{"formula": "Li5N3Ni3", "sg": "P-62m", "xc": "r²SCAN", "electrical resistivity of a square nanowire 8 nm wide at 300 K (r2SCAN, with any SOC correction) [μΩ-cm]": 1.8, "Drude relaxation time at 300 K (r2SCAN, with any spin-orbit correction) [fs]": 67.5, "phonon-limited resistivity at 77 K from the Ziman formula (r2SCAN, including any spin-orbit correction) [μΩ-cm]": 0.25, "plasma frequency (r2SCAN, with any SOC correction) [eV]": 5.11, "temperature coefficient of the phonon-limited resistivity at 300 K [% per K]": 0.449, "ρ_max/ρ_min over directions (r2SCAN, SOC-corrected where applicable)": 54.32}
{"formula": "As3GaIn2", "sg": "I-4m2", "case": "gap: own, wavelength: 193, period: 100, width: 30, height: 150", "xc": "Meep, on r²SCAN+rVV10", "193 nm extinction ratio as a wire-grid polarizer [dB]": 16.7, "optical transmission through the wire-grid polarizer (WGP) at 193 nm [%]": 33}
{"formula": "AgCdTe4", "sg": "P2_1/c", "xc": "r²SCAN", "cell volume per atom [Å³ per atom]": 30.1}
{"formula": "Ba3Si6O9N4", "sg": "P3", "xc": "HSE", "calculated lowest direct bandgap [eV]": 6.33}
{"formula": "anatase-type zirconium dioxide", "case": "(213) slab", "xc": "r²SCAN", "surface energy γ [J/m²]": 1.22, "experimental value": "ZrO2 (amorphous): mean surface energy = 0.5 J/m² (surface in air, drop solution calorimetry)"}
{"formula": "PbSc2Te4", "sg": "Pnma", "xc": "r²SCAN+rVV10, averaged at 300 K", "mean hole effective mass m_h* [mₑ]": 0.54}
{"formula": "GeHfTe4", "sg": "Cmc2_1", "xc": "vdW-DF3-opt2", "total magnetic moment per atom [μB per atom]": 0.00}
{"formula": "Cu2O5Y2", "sg": "Pnma", "xc": "r²SCAN+U", "phonon mean free path at 50% cumulative lattice thermal conductivity at 300 K (BTE, r2SCAN+U) [nm]": 76.4, "four-phonon scattering fraction for heat-carrying modes at 300 K from the Boltzmann transport equation with r2SCAN+U [%]": 4.5}
{"formula": "brownmillerite-type In2O5Sr2", "xc": "Boltzmann equation in r²SCAN", "fraction of the phonon thermal conductivity carried by interband tunneling at 300 K (r2SCAN BTE) [%]": 18.57, "maximum-to-minimum directional phonon thermal conductivity ratio at 300 K from the r²SCAN functional": 1.1, "lattice thermal conductivity along the least conductive direction at 300 K (r2SCAN) [W/mK]": 2.37, "r2SCAN average phonon linewidth-to-frequency ratio at 300 K [%]": 4.1, "mean κ_lat at T = 300 K obtained by solving the phonon Boltzmann equation with r2SCAN force constants [W/mK]": 2.49}
{"formula": "GdBO3 (gadolinium borate)", "sg": "C2/c", "xc": "r²SCAN", "remark": "the magnetic order is undecided", "largest local moment [Bohr magnetons]": 6.87, "saturation magnetization [T]": 0.00, "energy of the lowest non-ferromagnetic order relative to the ferromagnetic state [meV per magnetic atom]": -2, "experimental value": "saturation moment per atom = 1.32 μB (powder, 2 K, magnetisation saturated in 9 T)"}
{"formula": "Al2GaN3", "sg": "Cm", "xc": "r²SCAN", "c-axis κ_lat at 300 K from first-principles Boltzmann transport (r²SCAN) [W/mK]": 116.51}
{"formula": "normal spinel magnesium orthotitanate", "case": "temperature: 300", "xc": "r²SCAN+U", "r²SCAN+U Boltzmann transport lattice thermal conductivity κ_lat along [001] at 300 K [W/mK]": 28.48}
{"formula": "La3RhSe2", "sg": "I4/mmm", "xc": "r²SCAN", "enthalpy of formation [eV per atom]": -1.73}
{"formula": "ZrCd", "sg": "P4/nmm", "xc": "r²SCAN", "calculated band gap [eV]": 0.00}
{"formula": "C49 HfSi2", "sg": "Cmcm", "xc": "r²SCAN", "modulus of rigidity [GPa]": 102, "modulus of elasticity in tension [GPa]": 244}
{"formula": "Hg4CdSe5", "sg": "I-4m2", "xc": "HSEsol", "total magnetic moment per atom [μB per atom]": 0.00}
{"formula": "Cu2Si2Y", "sg": "I4/mmm", "xc": "GGA-PBEsol", "density ρ [g/cm3]": 5.92, "energy relative to competing phases [meV atom⁻¹]": -102, "DOS(E_F) [per eV per atom]": 0.24}
{"formula": "Mo7Tc", "sg": "Im-3m", "xc": "r²SCAN", "bulk modulus K [GPa]": 278}
{"formula": "GeTa2", "sg": "Pnma", "case": "(101) slab", "xc": "r²SCAN", "electron work function [eV]": 4.24}
{"formula": "Ni4ZnZr", "sg": "F-43m", "xc": "r²SCAN", "cell volume per atom [Å³ per atom]": 12.6}
{"formula": "X2-scandium oxyorthosilicate", "xc": "r²SCAN0", "calculated lowest direct bandgap [eV]": 7.60, "density ρ [g/cm3]": 3.55, "energy relative to competing phases [meV atom⁻¹]": 16, "experimental value": "density = 3.52 g/cm³ (monoclinic C2/c, single crystal)"}
{"formula": "HgMgSe4Zn2", "sg": "I-42m", "xc": "AMSET without the carriers' screening of phonons (r²SCAN's bands fitted to HSE06's, with spin-orbit coupling)", "AMSET-calculated electron mobility μ_e at 900 K [cm² V⁻¹ s⁻¹]": 59, "AMSET power factor at 900 K and optimal electron doping [μW/(cm K²)]": 3.9, "S (AMSET, n_e = 10¹⁹ cm⁻³, T = 900 K) [μV K⁻¹]": -207, "maximum n-type thermoelectric figure of merit at 900 K for an assumed κ_L": 0.28, "electron drift mobility along the second-best axis at T = 900 K from AMSET [cm² V⁻¹ s⁻¹]": 60, "Fröhlich scattering rate for electrons in the pristine material at 900 K [per ps]": 164.2}
{"formula": "cadmium silicon phosphide chalcopyrite", "xc": "HSE", "ε_s": 11.4}
{"formula": "InIrO4", "sg": "P2/c", "case": "double counting: following, bands: r2scan, kelvin: 600", "xc": "r²SCAN+DMFT at 600 K, paramagnetic, with an assumed rate for phonons", "DMFT resistivity at 600 K [μΩ-cm]": 183}
{"formula": "PSb3Sn2Zn2", "sg": "C2", "case": "(001) slab", "xc": "r²SCAN", "surface energy γ [J/m²]": 0.54}
{"formula": "Nb4S2Se2Ti", "sg": "C2/m", "xc": "r²SCAN", "cell volume per atom [Å³ per atom]": 17.8}
{"formula": "AgAsCu2S4", "sg": "I-42m", "xc": "HSE", "enthalpy of formation [eV per atom]": -0.26}
{"formula": "BaBi2Zn", "sg": "I4/mmm", "xc": "r²SCAN+rVV10", "enthalpy of formation [eV per atom]": -0.62}
{"formula": "Bi4Sc5Se", "sg": "I4/mmm", "xc": "r²SCAN+rVV10", "cell volume per atom [Å³ per atom]": 25.5}
{"formula": "LiNbO3-type zinc metastannate", "sg": "R3c", "xc": "r²SCAN", "high-frequency dielectric constant ε_∞ (r2SCAN)": 4.32}
{"formula": "double perovskite barium lutetium tantalate", "xc": "HSE", "calculated lowest direct bandgap [eV]": 5.05, "calculated E_g^SOC [eV]": 4.96}
{"formula": "CaF6NaNd", "sg": "P3", "case": "(01-11) slab", "xc": "r²SCAN", "surface energy γ [J/m²]": 0.73}